DFT results

- MgNi₂O₅ (magnesium nickel oxide) (Cmcm), magnetic moments reversed on every other (110) plane: GAM computed E_g 0.00 eV
- HfPtS₂Se₂ (Cm), constrained to the HfSnS₂Se₂ lattice: HSE12s computed direct gap E_g,dir 1.464 eV
- mercuric chloride (Pnma), +1.5% (100) biaxial strain: RS-DDH computed E_g 5.48 eV; vs measured: unstrained HgCl2 (Pnma): band gap = 4.4 eV
- W2Mo3 (C2/m): r2SCAN atomic volume 15.8 A^3/atom
- Pb₅SSe₂Te₂ (Imm2), uniaxial strain ε = +0.5% along [010]: GFN1-xTB (tight binding) elastic strain energy 0.575 meV/atom, uniaxial stress σ (positive in tension) 1.343 GPa
- Ru-Ir compound Ru₁₃Ir₃ (P4/mmm), constrained to the Fe₁₃Ir₃ lattice: HSE06 average DOS within approximately ±0.4 eV of the Fermi level 1.043 states/eV per atom
- chalcopyrite copper aluminum ditelluride, +3% (001) biaxial strain: r2SCAN hole effective mass (harmonic mean over directions) 0.310 mₑ, elastic strain energy 10.31 meV/atom, avg. in-plane stress (+ = tension) 2.110 GPa
- pentavanadium octasulfide (C2/m), +1% (100) biaxial strain: r2SCAN computed E_g 0.18 eV
- Sn₄PbSe₅ (tin lead selenide) (I4/m), uniaxial strain ε = +2.4% along [100]: PET-MAD-S 1.6 (machine-learned potential) atomic volume 28.2 A^3/atom
- Ga₄NP₃ (P3m1), under 3 GPa pressure: vdW-DF3-opt1 atomic volume 17.5 A^3/atom
- AsLa₄P₂Se (P2/m): PBEsol lowest optical phonon frequency at Γ (imaginary shown as negative) 84.25 cm⁻¹
- aluminum arsenide (I4/mmm): PET-MAD-S 1.6 (machine-learned potential) E_form -0.26 eV atom⁻¹; vs measured: AlAs (cubic, F-43m): formation enthalpy = -116.3 kJ/mol, or -0.6027 eV/atom (298 K)
- Co-Sn-Al compound CoSnAl₂ (Cmcm): PBEsol atomic volume 15.8 A^3/atom
- Ba₆AlBiSb (barium aluminum bismuth antimonide) (P-6): PBEsol E_form -0.61 eV atom⁻¹
- Pd7Cu (Fm-3m): PBEsol Poisson's ratio (Voigt–Reuss–Hill average) 0.367, longitudinal wave velocity of the polycrystalline aggregate 4.833 km s⁻¹, transverse elastic wave velocity in the polycrystal 2.214 km s⁻¹, Debye temperature from elastic wave velocities 306.8 K
- GeLi₂S₄Sn (Cm), -0.5% (100) biaxial strain: HSE06 lattice parameter a 8.312 Å, b-axis lattice constant 9.125 Å, cell parameter along the c axis 5.918 Å, D_calc 3.228 g/cm^3, mean distance to the closest neighbouring atom 2.330 Å, shortest center-to-vertex distance in the Li coordination polyhedron 2.463 Å
- AlBa₃GeSn₂ (Imm2): r2SCAN atomic volume 35.1 A^3/atom
- NiRhF₆ (nickel rhodium fluoride) (P-31c): GAM (remark: doubtful: it includes the strain energy of another functional's geometry) E_form -1.62 eV atom⁻¹
- Na₂TlInI₄ (sodium thallium indium iodide) (Imma): SCAN CBM effective mass 0.47 mₑ
- V-Ni compound VNi (Pm-3m): LDA net magnetization 0.39 μ_B/atom
- carbon dioxide phase III: rev-vdW-DF2 lowest optical phonon frequency at Γ (imaginary shown as negative) 60.07 cm⁻¹
- GdKS2 (R-3m): revPBE0 (remark: doubtful: the k-points may have missed a band edge, or a crossing of bands) computed E_g 3.83 eV; vs measured: GdKS2 (R-3m): optical gap = 3.76 eV (at room temperature, from photoluminescence excitation spectra, on an Eu-doped single crystal)
- Hf2AlC MAX phase (P63/mmc): optB86b-vdW atomic volume 16.5 A^3/atom
- Se2S (P21): MN15-L CBM effective mass 1.44 mₑ
- ZrNb₂WSe₈ (zirconium niobium tungsten selenide) (Pmm2), constrained to the VNb₂WSe₈ lattice: r2SCAN+rVV10 average DOS within approximately ±0.4 eV of the Fermi level 0.504 states/eV per atom
- V-Mn-Ga compound V₃Mn₄Ga (Pmmm): rVV10 (remark: doubtful) average DOS within approximately ±0.2 eV of the Fermi level 0.603 states/eV per atom, DOS spin polarization near E_F -65.34 %, Voigt–Reuss–Hill shear modulus 106.8 GPa, Young's modulus (Voigt–Reuss–Hill average) 273.1 GPa, maximum local spin moment 0.982 Bohr magnetons, magnetocrystalline anisotropy K per atom (K > 0 for an easy axis) -0.007 meV/atom
- hafnium germanate (Cmmm): PBEsol hole effective mass (harmonic mean over directions) 1.649 mₑ, Voigt–Reuss–Hill shear modulus 115.8 GPa, Young's modulus (Voigt–Reuss–Hill average) 297.1 GPa, Poisson's ratio (Voigt–Reuss–Hill average) 0.283, longitudinal wave velocity of the polycrystalline aggregate 6.921 km s⁻¹
- Li-Mg-Co-Pb compound LiMgCoPb (F-43m), constrained to the LiMgPtPb lattice: PBEsol C12 24.64 GPa, C44 41.78 GPa, maximum local spin moment 0.668 Bohr magnetons, Poisson's ratio (Voigt–Reuss–Hill average) 0.180, longitudinal wave velocity of the polycrystalline aggregate 3.298 km s⁻¹, transverse elastic wave velocity in the polycrystal 2.060 km s⁻¹
- FeCo₂Si (iron cobalt silicide) (P4/mmm): r2SCAN atomic volume 11.0 A^3/atom
- zinc iodide (R-3m): HSE06+D3(BJ) atomic volume 30.3 A^3/atom
- AsCCl (I4mm), under 1.5 GPa pressure: r2SCAN+D3(BJ) C11 11.78 GPa, C12 17.23 GPa, C13 5.73 GPa, C33 41.72 GPa, C44 -3.44 GPa
- Zr3Sn (P63/mmc): PET-OMat-S (machine-learned potential) E_form -0.36 eV atom⁻¹